formula; space group; case; functional; remark; result; experiment
BaCuPS₄; I4̄, no. 82; neutral vacancy on the P sublattice, 28-atom cell; r2SCAN+rVV10; -; "calculated widest band gap in the vicinity of the Fermi level 1.788 eV; calculated energy separation between the highest filled and lowest empty states 0.078 eV"; -
CdZn₂S₂Te; Imm2, no. 44; -; DD-RSH-CAM; -; "calculated widest band gap in the vicinity of the Fermi level 1.843 eV; calculated energy separation between the highest filled and lowest empty states 1.843 eV"; -
bandylite (H₄CuBO₄Cl); -; -; r2SCAN+D3(BJ); -; "calculated widest band gap in the vicinity of the Fermi level 3.106 eV; calculated energy separation between the highest filled and lowest empty states 0.855 eV"; -
calcium titanate-type magnesium aluminate; -; H-on-O substitution (next to 4 Al), 1 in 40; DFT-HSE06; -; "calculated widest band gap in the vicinity of the Fermi level 4.957 eV; calculated energy separation between the highest filled and lowest empty states 2.060 eV; total spin moment per cell 1 Bohr magnetons; maximum atom-resolved spin moment 0.103 Bohr magnetons"; -
MgCdSSe; P3m1, no. 156; Al-on-Mg substitution (next to 4 Se), 1 in 8; DFT-HSE06; -; "calculated widest band gap in the vicinity of the Fermi level 2.520 eV; calculated energy separation between the highest filled and lowest empty states 0.000 eV"; -
strontium dialuminate (SrAl₄O₇); C2/c, no. 15; Zr-on-Al substitution (site 1 of 2), 1 in 8; DFT-PBEsol; -; "calculated widest band gap in the vicinity of the Fermi level 3.768 eV; calculated energy separation between the highest filled and lowest empty states 0.000 eV"; SrAl4O7 (C2/c): optical gap = 5.11 eV (powder, doped with 15% Dy3+, combustion synthesis, UV absorption)
Ba₂OsInO₆; Fm3̄m, no. 225; La-on-Ba substitution, 1 in 8; SCAN0; "not the ground state; doubtful"; calculated widest band gap in the vicinity of the Fermi level 1.293 eV; -
Ca2Bi2Se5; P-3m1; As substituting for Se (next to 3 Bi), 5% As; mTASK; doubtful: the moment doesn't fit the electron count, so bands are partly filled on this k-mesh; "calculated widest band gap in the vicinity of the Fermi level 1.408 eV; calculated energy separation between the highest filled and lowest empty states 0.000 eV"; -
BiIn2SbTe6; Cm; -; HSE06+D3(BJ); -; "calculated widest band gap in the vicinity of the Fermi level 0.400 eV; calculated energy separation between the highest filled and lowest empty states 0.400 eV"; -
Sb₆S₂Se₄Te₃; P1, no. 1; -; GW (G₀W₀@r2SCAN); -; "calculated widest band gap in the vicinity of the Fermi level 0.440 eV; calculated energy separation between the highest filled and lowest empty states 0.440 eV"; -
BaSn₂O₃; Pnna, no. 52; neutral vacancy on the Ba sublattice, 24-atom cell; TM; -; "calculated widest band gap in the vicinity of the Fermi level 1.123 eV; calculated energy separation between the highest filled and lowest empty states 0.000 eV"; -
Mg2SnSiN4; I-42m; Ge substituting for Si, 1 in 5; DFT (LDA); -; "calculated widest band gap in the vicinity of the Fermi level 1.318 eV; calculated energy separation between the highest filled and lowest empty states 1.318 eV"; -
SnSi5C6; P-4m2; Ga substituting for Sn, 1 in 4; DFT-HSE06; -; "calculated widest band gap in the vicinity of the Fermi level 1.582 eV; calculated energy separation between the highest filled and lowest empty states 0.000 eV"; -
ZrVO₄; P2/c, no. 13; neutral Cu at an interstitial site, 24-atom cell; DFT-HSE06; doubtful; calculated widest band gap in the vicinity of the Fermi level 1.500 eV; -
TiAuAl; F4̄3m, no. 216; Hg-on-Al substitution, 1 in 8; DD-r2SCANH; doubtful: the k-mesh, or the interpolation on it, may be too coarse; "calculated widest band gap in the vicinity of the Fermi level 0.677 eV; total spin moment per cell 0.250 Bohr magnetons; maximum atom-resolved spin moment 0.062 Bohr magnetons"; -
lithium manganese phosphate (LiMnPO₄); Cmcm, no. 63; neutral vacancy on the O sublattice (3-fold site), 28-atom cell; DD-r2SCANH; not the ground state; "calculated widest band gap in the vicinity of the Fermi level 6.125 eV; calculated energy separation between the highest filled and lowest empty states 6.125 eV; total spin moment per cell 20 Bohr magnetons; maximum atom-resolved spin moment 4.645 Bohr magnetons"; -
beta-cristobalite silica; I4̄2d, no. 122; Ir-on-Si substitution, 6.25% Ir; DFT-HSE06; -; "calculated widest band gap in the vicinity of the Fermi level 2.838 eV; calculated energy separation between the highest filled and lowest empty states 2.838 eV; total spin moment per cell 3 Bohr magnetons; maximum atom-resolved spin moment 1.502 Bohr magnetons"; undoped SiO2 (phase not stated): band gap = 9.0 eV (300 K)
clinopyroxene magnesium metagermanate; C2/c, no. 15; Pb-on-Mg substitution (site 1 of 2), 8.33% Pb; DSH; -; "calculated widest band gap in the vicinity of the Fermi level 4.435 eV; calculated energy separation between the highest filled and lowest empty states 4.435 eV"; undoped MgGeO3 (Pbca): optical gap = 5.68 eV (polycrystal, 295 K, diffuse reflectance)
CaGa2As2O7; R32; -; DFT-HSE06; -; "calculated widest band gap in the vicinity of the Fermi level 5.326 eV; calculated energy separation between the highest filled and lowest empty states 5.326 eV"; -
FrCuF3; I4/mcm; -; EV93; -; "calculated widest band gap in the vicinity of the Fermi level 3.533 eV; calculated energy separation between the highest filled and lowest empty states 0.000 eV"; -
β-indium monoselenide; P6₃/mmc, no. 194; Co-on-Se substitution, 6.25% Co; DFT-HSE06; doubtful: the moment doesn't fit the electron count, so bands are partly filled on this k-mesh; "calculated widest band gap in the vicinity of the Fermi level 0.686 eV; calculated energy separation between the highest filled and lowest empty states 0.000 eV; total spin moment per cell 1.498 Bohr magnetons; maximum atom-resolved spin moment 1.902 Bohr magnetons"; InSe (P63/mmc): band gap = 1.34 eV (as the energy of the lowest free exciton, at 17 K, by optical absorption, on a single crystal)
Sr₄N₂BrI; R3̄m, no. 166; neutral vacancy on the Sr sublattice (site 1 of 2), 32-atom cell; DFT-HSE06; -; "calculated widest band gap in the vicinity of the Fermi level 1.297 eV; calculated energy separation between the highest filled and lowest empty states 0.099 eV; total spin moment per cell 2 Bohr magnetons; maximum atom-resolved spin moment 0.632 Bohr magnetons"; -
pyrite-type cadmium peroxide; -; neutral Li at an interstitial site, 24-atom cell; DSH; -; "calculated widest band gap in the vicinity of the Fermi level 3.660 eV; calculated energy separation between the highest filled and lowest empty states 3.660 eV; total spin moment per cell 1 Bohr magnetons; maximum atom-resolved spin moment 0.521 Bohr magnetons"; -
SiBiTe₃; -; two-dimensional (2D) nanosheet; HISS; -; "calculated widest band gap in the vicinity of the Fermi level 2.276 eV; calculated energy separation between the highest filled and lowest empty states 2.276 eV"; -